wurtzite cadmium(II) sulfide by MACE-MPA-0+D3(BJ) (machine-learned potential) (remark: without LO-TO splitting) => highest-frequency Γ mode without LO–TO splitting 289 cm-1 [observed: CdS (F-43m): highest zone-centre phonon = 246 cm⁻¹ (film, 4.1 nm, 100 K, in situ resonant Raman)]
molybdenum rhenium selenide MoReSe4 (space group P-6m2) by PBE+D3(BJ) => magnetic moment 0.04 μ_B/atom
KLiTa2O6 (space group R3) by MACE-MPA-0 (machine-learned potential) => frequency of the lowest Γ-point optical mode (negative values denote imaginary frequencies) 48.42 cm-1
hcp Cd (space group P63/mmc) by revTPSS => calculated Eg 0.00 eV [observed: band gap = 0 eV (a metal, no gap)]
Mo2SeTe3 (space group P3m1) by rev-vdW-DF2 => heat of formation -0.27 eV/atom
ZrSiCSn (space group P3m1) by PET-MAD-S 1.6 (machine-learned potential) => heat of formation 0.48 eV/atom
Mg-Pb compound MgPb (space group Pmma) by revPBE (remark: doubtful) => density of states N(E) averaged over approximately EF ± 0.2 eV 0.420 states/eV per atom
InGaSe2 (space group R3m) by PBEsol+D3 => cell volume per atom 25.6 Å^3/atom